crystal, space group, system, theory, average volume per atom [Å³ per atom], experimental value
hexagonal Th₂MnSi₃, #191, -, r²SCAN, 21, -
Ge, I-43d, -, GGA-PBE, 21, "Ge (Fd-3m): volume 22.63 Å³/atom (298 K, diffraction)"
trigonal ordered Ba₀.₅Sr₀.₅Fe₂O₄, #149, -, r2SCAN+U, 16, Ba0.5Sr0.5Fe2O4 (P-31m): volume 14.62 Å³/atom (diffraction)
D019 YAl3, P63/mmc, -, r²SCAN, 20, -
hexagonal Co₂Mn₃O₈, #186, -, r2SCAN+U, 10, Co2Mn3O8 (Pmn21): volume 10.16 Å³/atom (diffraction)
Ca2Co2RuGe5, Ibam, -, r²SCAN, 17, -
cubic Li₂Gd, #227, -, GGA-PBE, 24, -
tetragonal Na₂Cr₂CP₂, #139, -, r2SCAN+rVV10, 16, -
monoclinic Na₂RuIrO₆, #12, -, r2SCAN+rVV10, 11, -
triclinic K₂BiAuO₄, #2, -, r²SCAN, 20, -
Sr3Mn2As2Te2, R-3m, -, r²SCAN, 29, -
orthorhombic strontium selenogallate (SrGa₂Se₄), #66, -, r2SCAN+D3, 27, -
monoclinic KHBPO₅, #9, -, r²SCAN, 12, -
orthorhombic strontium metavanadate (SrV₂O₆), #36, no spin, r2SCAN+rVV10, 15, SrV2O6 (Pnma): volume 12.49 Å³/atom (diffraction)
tetragonal Cs₂KBiF₆, #87, -, r2SCAN+rVV10, 21, Cs2KBiF6 (Fm-3m): volume 21.83 Å³/atom (diffraction)
ErNi4As2, P42/mnm, -, r²SCAN, 14, volume 13.98 Å³/atom (diffraction)
tetragonal LiRuO₂F₂, #113, -, r²SCAN, 11, -
BaAu2SnS4, C2221, -, r2SCAN+rVV10, 25, -
tetragonal Ba₂SmCu₃O₆, #123, -, r²SCAN, 15, -
Sr2ScF7, P21/c, -, r²SCAN, 14, -
theta-aluminum oxide, #12, -, r2SCAN0, 9, volume 9.37 Å³/atom (diffraction)
monoclinic HgAu₂S₂, #12, -, r2SCAN+rVV10, 24, -
orthorhombic AgCu₂O₄, #58, -, GGA-PBE, 13, -
VAuAl, P63/mmc, -, r²SCAN, 16, -
CrV4N5, P-6m2, -, GGA-PBE, 8, -
orthorhombic LaPtGe, #38, -, r²SCAN, 23, -
monoclinic cobalt trifluoride (CoF₃), #14, -, r2SCAN+U, 12, CoF3 (R-3c): volume 12.09 Å³/atom (diffraction)
triclinic Ca₅Mn₂O₄(OH)₈, #2, -, r2SCAN+U+rVV10, 11, -
monoclinic Rb₃LuI₆, #5, -, r2SCAN+rVV10, 50, -
monoclinic strontium oxide (SrO), #6, -, r²SCAN, 19, SrO (Fm-3m): volume 17.18 Å³/atom (diffraction)
tetragonal potassium hexafluorostannate (K₂SnF₆), #136, -, GGA-PBE, 20, -
CuMnO2(OH)2, Cm, -, r2SCAN+rVV10, 9, -